DFT results

rSCAN gives trigonal PbSi₂C₂Sn [P3m1, #156] a density of states within about 0.2 eV of the Fermi level of 0.252 states/eV per atom.
revPBE+D3 predicts that monoclinic In₄AsPSb₂ [Pm, #6] (under uniaxial strain of +2% in the [100] direction) has a calculated band gap of 0.00 eV.
DFT-PBE predicts that orthorhombic WTiO₄ [Cmmm, #65] (under uniaxial strain of +1.2% in the [100] direction) has a lattice constant a of 6.766 Å, a lattice constant b of 6.932 Å, a lattice constant c of 2.858 Å, a density of 7.325 g/cm³, a mean distance to the nearest neighbour of 2.000 Å and a shortest distance from O to its first shell of neighbours of 1.986 Å.
PBE+D3(BJ) predicts that trigonal ordered HfS₀.₅Se₁.₅ [P3m1, #156] has an energy of formation of -1.43 eV per atom.
DFT-PBE gives tetragonal LaAgAl₃ [I4mm, #107] a lowest optical phonon at the zone centre (negative if imaginary) of 88.63 cm⁻¹.
DFT-PBEsol gives monoclinic Na₃LiAl₄O₈ [C2, #5] a hole mass (harmonic mean over directions) of 2.489 m_e.
DFT-HSE06 predicts that tetragonal ordered Sc₀.₅Al₀.₅N [P4/mmm, #123] (under biaxial strain of -1.2% in the (100) plane) has a calculated band gap of 1.72 eV.
rev-vdW-DF2 gives P-AuBr (under biaxial strain of +1.6% in the (001) plane) a volume of 28.1 Å³ per atom. In the lab, unstrained AuBr (P42/ncm) shows a volume of 28.02 Å³/atom (diffraction).